Task: estimate the PET-MAD-S 1.6 (machine-learned potential) result for CuMgAs [P63mc].
Answer: elastic constant C44 12.50 GPa and polycrystalline Poisson's ratio ν (Hill average) 0.286

Q: What does SevenNet-l3i5 (machine-learned potential) give for MgLaPd2Ge2 [P-3m1]?
A: The elastic constant C44 is 25.96 GPa, the polycrystalline Poisson's ratio ν (Hill average) is 0.379, the isotropic aggregate VP is 4.050 km/s, the polycrystalline transverse sound velocity is 1.789 km/s and the elastic Debye temperature θD is 222.8 K.

Task: estimate the GGA-PBEsol result for Cd2HgSSe2 [P3m1].
Answer: elastic constant C44 13.29 GPa, polycrystalline Poisson's ratio ν (Hill average) 0.371, isotropic aggregate VP 3.456 km/s, polycrystalline transverse sound velocity 1.567 km/s and elastic Debye temperature θD 174.9 K

Task: estimate the PET-MAD-S 1.6 (machine-learned potential) result for Mg4CdS5 [R3m].
Answer: elastic constant C44 17.38 GPa, polycrystalline Poisson's ratio ν (Hill average) 0.348, isotropic aggregate VP 5.660 km/s, polycrystalline transverse sound velocity 2.734 km/s and elastic Debye temperature θD 320.7 K

Task: estimate the PET-OMat-S (machine-learned potential) result for BaCaZn2Cd2 [P-3m1].
Answer: elastic constant C44 8.99 GPa and polycrystalline Poisson's ratio ν (Hill average) 0.333

Q: What does LDA give for Ga4NAs2Sb [I-4]?
A: The elastic constant C44 is 58.93 GPa, the polycrystalline Poisson's ratio ν (Hill average) is 0.268, the estimated Vickers hardness (empirical correlation) is 6.969 GPa, the isotropic aggregate VP is 4.991 km/s, the polycrystalline transverse sound velocity is 2.811 km/s and the elastic Debye temperature θD is 342.7 K.

Q: What does PET-OMat-S (machine-learned potential) give for Pd5Sn7 [I4mm]?
A: The elastic constant C44 is 18.13 GPa, the polycrystalline Poisson's ratio ν (Hill average) is 0.356, the isotropic aggregate VP is 3.637 km/s, the polycrystalline transverse sound velocity is 1.719 km/s and the elastic Debye temperature θD is 206.4 K.

Task: estimate the SevenNet-0 (machine-learned potential) result for PdPtAgZn [I4/mmm].
Answer: elastic constant C44 61.74 GPa, polycrystalline Poisson's ratio ν (Hill average) 0.388, isotropic aggregate VP 4.040 km/s, polycrystalline transverse sound velocity 1.730 km/s and elastic Debye temperature θD 232.7 K

Task: estimate the MACE-MPA-0 (machine-learned potential) result for Cd2Hg5Te7 [R3m].
Answer: elastic constant C44 11.58 GPa, polycrystalline Poisson's ratio ν (Hill average) 0.332, isotropic aggregate VP 2.826 km/s, polycrystalline transverse sound velocity 1.417 km/s and elastic Debye temperature θD 142.1 K

In the lab, Ge0.75Sn0.25Te (alloy, R3m) shows a longitudinal speed of sound of 3 km/s (resonant ultrasound spectroscopy) and a transverse speed of sound of 1.6 km/s (resonant ultrasound spectroscopy). In the lab, Ge3SnTe4 (alloy, R3m) shows a Poisson's ratio of 0.29 (resonant ultrasound spectroscopy at room temperature).
Task: estimate the MACE-MPA-0 (machine-learned potential) result for Ge3SnTe4 [R-3m].
Answer: elastic constant C44 47.02 GPa, polycrystalline Poisson's ratio ν (Hill average) 0.244, isotropic aggregate VP 3.651 km/s, polycrystalline transverse sound velocity 2.125 km/s and elastic Debye temperature θD 230.1 K

Q: What does PET-OMat-S (machine-learned potential) give for WTaAl10 [P312]?
A: The elastic constant C44 is 104.2 GPa, the polycrystalline Poisson's ratio ν (Hill average) is 0.183, the isotropic aggregate VP is 6.468 km/s, the polycrystalline transverse sound velocity is 4.028 km/s and the elastic Debye temperature θD is 526.2 K.

Q: What does PET-OMat-S (machine-learned potential) give for ZrNi2In3 [P6/mmm]?
A: The elastic constant C44 is 66.42 GPa, the polycrystalline Poisson's ratio ν (Hill average) is 0.309, the isotropic aggregate VP is 4.594 km/s, the polycrystalline transverse sound velocity is 2.413 km/s and the elastic Debye temperature θD is 302.2 K.

Q: What does PET-MAD-S 1.6 (machine-learned potential) give for CdHg3S2Te2 [R3m]?
A: The elastic constant C44 is 6.03 GPa, the polycrystalline Poisson's ratio ν (Hill average) is 0.388, the isotropic aggregate VP is 2.842 km/s, the polycrystalline transverse sound velocity is 1.217 km/s and the elastic Debye temperature θD is 131.0 K.

Q: What does PET-OMat-S (machine-learned potential) give for TaTiMoRh [P4mm]?
A: The elastic constant C44 is 61.56 GPa, the polycrystalline Poisson's ratio ν (Hill average) is 0.336, the isotropic aggregate VP is 5.186 km/s, the polycrystalline transverse sound velocity is 2.579 km/s and the elastic Debye temperature θD is 342.1 K.

Q: What does MACE-MPA-0+D3(BJ) (machine-learned potential) give for YAlCO [P63mc]?
A: The elastic constant C44 is 98.13 GPa, the polycrystalline Poisson's ratio ν (Hill average) is 0.251, the isotropic aggregate VP is 7.917 km/s, the polycrystalline transverse sound velocity is 4.568 km/s and the elastic Debye temperature θD is 636.8 K.

Q: What does WC give for KRbHgTe [F-43m]?
A: The elastic constant C44 is 12.26 GPa, the polycrystalline Poisson's ratio ν (Hill average) is 0.256, the isotropic aggregate VP is 2.354 km/s, the polycrystalline transverse sound velocity is 1.349 km/s and the elastic Debye temperature θD is 135.0 K.

Task: estimate the BLYP result for cubic perovskite cesium magnesium trichloride [Pm-3m].
Answer: elastic constant C44 19.55 GPa, polycrystalline Poisson's ratio ν (Hill average) 0.257, isotropic aggregate VP 4.015 km/s, polycrystalline transverse sound velocity 2.298 km/s and elastic Debye temperature θD 249.1 K

Task: estimate the PET-OMAD-S (machine-learned potential) result for Y2VAsO8 [I-4m2].
Answer: elastic constant C44 51.88 GPa, polycrystalline Poisson's ratio ν (Hill average) 0.323, isotropic aggregate VP 6.711 km/s, polycrystalline transverse sound velocity 3.431 km/s and elastic Debye temperature θD 484.6 K

Task: estimate the MACE-MPA-0 (machine-learned potential) result for MgIn2HfO6 [R3].
Answer: elastic constant C44 63.89 GPa, largest normal-mode wavenumber at the simulation cell's Brillouin-zone center 638.6 1/cm, polycrystalline Poisson's ratio ν (Hill average) 0.303, isotropic aggregate VP 5.808 km/s, polycrystalline transverse sound velocity 3.090 km/s and elastic Debye temperature θD 443.6 K

Q: What does HSE06 give for NiAlSn [F-43m]?
A: The elastic constant C44 is 53.88 GPa, the polycrystalline Poisson's ratio ν (Hill average) is 0.300, the isotropic aggregate VP is 5.346 km/s, the polycrystalline transverse sound velocity is 2.856 km/s and the elastic Debye temperature θD is 369.6 K.

Task: estimate the PET-MAD-S 1.6+D3(BJ) (machine-learned potential) result for HgMg5S4Te2 [R3].
Answer: elastic constant C44 15.63 GPa, polycrystalline Poisson's ratio ν (Hill average) 0.339, isotropic aggregate VP 4.397 km/s, polycrystalline transverse sound velocity 2.168 km/s and elastic Debye temperature θD 244.4 K

Task: estimate the PET-OMAD-S (machine-learned potential) result for Zr3Ti3Sn2Si [P-62m].
Answer: elastic constant C44 81.47 GPa, polycrystalline Poisson's ratio ν (Hill average) 0.278, isotropic aggregate VP 5.296 km/s, polycrystalline transverse sound velocity 2.936 km/s and elastic Debye temperature θD 362.8 K

Task: estimate the PET-OMAD-S (machine-learned potential) result for Hf2Pd [I4/mmm].
Answer: elastic constant C44 77.30 GPa, polycrystalline Poisson's ratio ν (Hill average) 0.345, isotropic aggregate VP 3.798 km/s, polycrystalline transverse sound velocity 1.847 km/s and elastic Debye temperature θD 232.0 K

Task: estimate the GGA-PBEsol result for NaAgTe [F-43m].
Answer: elastic constant C44 15.42 GPa, polycrystalline Poisson's ratio ν (Hill average) 0.338, isotropic aggregate VP 3.182 km/s, polycrystalline transverse sound velocity 1.573 km/s and elastic Debye temperature θD 177.2 K

Q: What does MACE-MPA-0 (machine-learned potential) give for TiRhCu [I4mm] (remark: doubtful: the cell is unstable against strain in DFT)?
A: The elastic constant C44 is 81.29 GPa and the polycrystalline Poisson's ratio ν (Hill average) is 0.335.

Task: estimate the SevenNet-0 (machine-learned potential) result for Rh2PdSi2 [P4/mbm].
Answer: elastic constant C44 30.22 GPa, polycrystalline Poisson's ratio ν (Hill average) 0.421, isotropic aggregate VP 5.332 km/s, polycrystalline transverse sound velocity 1.973 km/s and elastic Debye temperature θD 278.2 K

Task: estimate the rVV10 result for WHfS2Se2 [R3m].
Answer: elastic constant C44 9.84 GPa and polycrystalline Poisson's ratio ν (Hill average) 0.281

Task: estimate the HSE06 result for Al3BAs3Sb [P3m1].
Answer: elastic constant C44 36.50 GPa, polycrystalline Poisson's ratio ν (Hill average) 0.268, estimated Vickers hardness (empirical correlation) 6.183 GPa, isotropic aggregate VP 5.598 km/s, polycrystalline transverse sound velocity 3.152 km/s and elastic Debye temperature θD 372.2 K

Task: estimate the PET-OMat-S (machine-learned potential) result for Rh2CuSn [P4/mmm].
Answer: elastic constant C44 98.16 GPa, polycrystalline Poisson's ratio ν (Hill average) 0.369, isotropic aggregate VP 4.685 km/s, polycrystalline transverse sound velocity 2.137 km/s and elastic Debye temperature θD 290.4 K

Task: estimate the PET-OMat-S (machine-learned potential) result for KMg2Cd2As3 [R-3m].
Answer: elastic constant C44 16.90 GPa, polycrystalline Poisson's ratio ν (Hill average) 0.241, isotropic aggregate VP 3.811 km/s, polycrystalline transverse sound velocity 2.227 km/s and elastic Debye temperature θD 246.8 K

Task: estimate the PET-MAD-S 1.6 (machine-learned potential) result for TiNbCAs [P63mc].
Answer: elastic constant C44 152.5 GPa, polycrystalline Poisson's ratio ν (Hill average) 0.225, isotropic aggregate VP 6.951 km/s, polycrystalline transverse sound velocity 4.142 km/s and elastic Debye temperature θD 569.2 K

Task: estimate the PET-OMAD-S (machine-learned potential) result for AlSc4InN6 [P3m1].
Answer: elastic constant C44 121.7 GPa, polycrystalline Poisson's ratio ν (Hill average) 0.220, isotropic aggregate VP 8.548 km/s, polycrystalline transverse sound velocity 5.123 km/s and elastic Debye temperature θD 761.2 K